We ran HSE06 on a Ge1 Sn1(0001) slab (space group No. 194) (14.1 Å film, hydrogen-capped) and found that its theoretical bandgap is 0.4 eV.

When As substituting for Hg in montroydite (HgO) (space group Pnma) (1 in 16) is calculated with r2SCAN+rVV10 (remark: doubtful), the ΔE_sub is -0.3 eV.

Experiment gives Ni3Al (cubic Cu3Au type (L1_2), Pm-3m) an ordered moment of 0.075 μB (for Ni, magnetisation). When Ni3Al (space group P63/mmc) is calculated with HSE06, the density of states N(E) averaged over approximately E_F ± 0.4 eV is 0.367 states/eV per atom, the spin polarisation of the electronic states near the Fermi level is -26.27 % and the highest spin moment of any atom is 0.543 μ_B.

When Ba1 Ge3 Sr1 (space group No. 63) is calculated with SG4 (remark: doubtful: it includes the strain energy of another functional's geometry), the enthalpy of formation is -0.6 eV atom⁻¹.

When the neutral sulfur vacancy (V_S) (site 1 of 5) in Mo2 S5 Se5 W3 (space group No. 8) (30-atom cell) is calculated with revM11, the theoretical widest DOS gap near the Fermi level E_F is 5.230 eV and the theoretical electronic gap between occupied and empty levels is 5.230 eV.

When a phosphorus-for-tellurium substitution (P_Te) in In1 S1 Te1 (space group No. 63) (1 in 12) is calculated with HSE06, the ΔE_sub is 0.4 eV.

When Au4 Bi1 K8 P2 Sb1 (space group No. 44) is calculated with r2SCAN, the energy of mixing ΔE_mix (reference states: K4Au2PBi and K4Au2PSb, both in space group Amm2) is 0.132 meV atom⁻¹.

When a phosphorus-for-arsenic substitution (P_As) in As1 Hf4 Ir1 (space group No. 124) (1 in 4) is calculated with HSE06, the ΔE_sub is -0.3 eV.

We ran MGGAC on a Heusler MgNi2In(110) slab (space group No. 225) (6.5 Å film) and found that its density of states N(E) averaged over approximately E_F ± 0.2 eV is 0.631 states/eV per atom.

When a sheet of As1 P1 (space group No. 166) (3 layers) is calculated with BEEF-vdW (remark: doubtful), the WF is 4.1 eV.

When Se substituting for Sb in K2AgSb (space group Cmcm) (12.5% Se) is calculated with HSE06, the theoretical widest DOS gap near the Fermi level E_F is 1.481 eV and the theoretical electronic gap between occupied and empty levels is 0.000 eV.

We ran r2SCAN on Mn substituting for Co (site 1 of 2) in Sr2Co2O5 (space group Cm) (1 in 8) and found that its density of states N(E) averaged over approximately E_F ± 0.4 eV is 0.183 states/eV per atom, its spin polarisation of the electronic states near the Fermi level is -28.68 %, its total spin magnetic moment of the cell is 27.86 μ_B and its highest spin moment of any atom is 2.811 μ_B.

When Cu1 Ni4 (space group No. 12) is calculated with BLYP, the density of states N(E) averaged over approximately E_F ± 0.4 eV is 1.400 states/eV per atom, the spin polarisation of the electronic states near the Fermi level is -52.86 % and the highest spin moment of any atom is 0.559 μ_B.

When a niobium-for-silicon substitution (Nb_Si) in MnP-type PtSi (1 in 16) is calculated with r2SCAN, the density of states N(E) averaged over approximately E_F ± 0.4 eV is 0.268 states/eV per atom.

We ran PBEsol on a neutral Hf vacancy (3-fold site) in Hf4C3S (space group R-3m) (32-atom cell, from the pure elements) and found that its defect formation energy is 3.5 eV.

We ran sX-LDA on K1 Sc1 Te4 (space group No. 125) and found that its theoretical bandgap is 0.2 eV.